DFT results

Within DFT (r2SCAN), rhombohedral MgMoCl6 in #148 is found to have a net spin moment of 0.25 μ_B/atom.
When unstrained MnN (θ, tetragonally distorted rocksalt, I4/mmm) is measured, the ordered moment is 3.3 μB (for Mn, 298 K, neutron powder diffraction). tetragonal manganese mononitride (under uniaxial strain of +1.5% in the [110] direction) was studied in EV93, where its average DOS within approximately ±0.4 eV of the Fermi level equals 0.357 states/eV per atom and its maximum site-projected spin moment equals 3.389 μ_B.
Within DFT (PBEsol), CV2 in P-3m1 (+2.4% uniaxial strain along [11-20]) (remark: doubtful: the cells may differ in a second way, such as a distortion that only some of them made, so their differences needn't come from the stated change) is found to have an average DOS within approximately ±0.2 eV of the Fermi level of 0.512 states/eV per atom, a mean carrier speed at the Fermi energy of 3.485 10⁵ m/s and a σ (uniaxial, tension positive) of 3.100 GPa.
In3GaN2Sb2 in C2/m was studied in r2SCAN+SOC, where its E_form equals 0.39 eV atom⁻¹.
Within hybrid DFT (HSE06), CoSc3N in Pm-3m is found to have a volume of 16.9 Å3/atom.
Within PET-OMAD-S+D3(BJ) (machine-learned potential), trigonal ordered Zn0.25Cd0.75Te in #156 is found to have a G_Hill of 14.37 GPa, an isotropic Young's modulus in the Voigt–Reuss–Hill (VRH) scheme of 39.08 GPa, an elastic stiffness coefficient c11 of 64.14 GPa, an elastic stiffness coefficient c12 of 38.46 GPa, an elastic stiffness coefficient c13 of 32.37 GPa and an elastic stiffness coefficient c33 of 82.89 GPa.
Experimentally, MgSeO4 (phase not stated) has a formation enthalpy of -968.51 kJ/mol, or -1.673 eV/atom (298 K). tetragonal MgSeO4 (magnesium selenate) in #82 was studied in revTPSS, where its E_form equals -1.37 eV atom⁻¹.
rhombohedral SrCaBi2O6 in #146 (-1.5% biaxial strain parallel to (10-10)) was studied in hybrid DFT (HSE06), where its calculated minimum vertical band gap equals 3.696 eV, its energy difference ΔE with respect to the unstrained lattice equals 2.921 meV/atom and its direction-averaged in-plane stress σ_ip (positive for tension) equals -2.084 GPa.
Within DFT (r2SCAN), tetragonal ordered Ba0.8Sr0.2O in #87 (shear strain of +1.12% between the [110] and [001] directions) is found to have a calculated electronic band gap of 2.53 eV.
As measured, InSb (F-43m) has a volume of 33.98 Å³/atom (diffraction). Within PET-OMAD-S (machine-learned potential), InSb (indium monoantimonide) is found to have a volume of 34.6 Å3/atom.
Within hybrid DFT (HSE06), monoclinic Sn2Ge2SSe3 in #6 is found to have a calculated minimum vertical band gap of 1.508 eV.
Within AM05, tetragonal Pd4PtAg4 in #139 (under uniaxial strain of +2% in the [001] direction) is found to have a volume of 15.5 Å3/atom.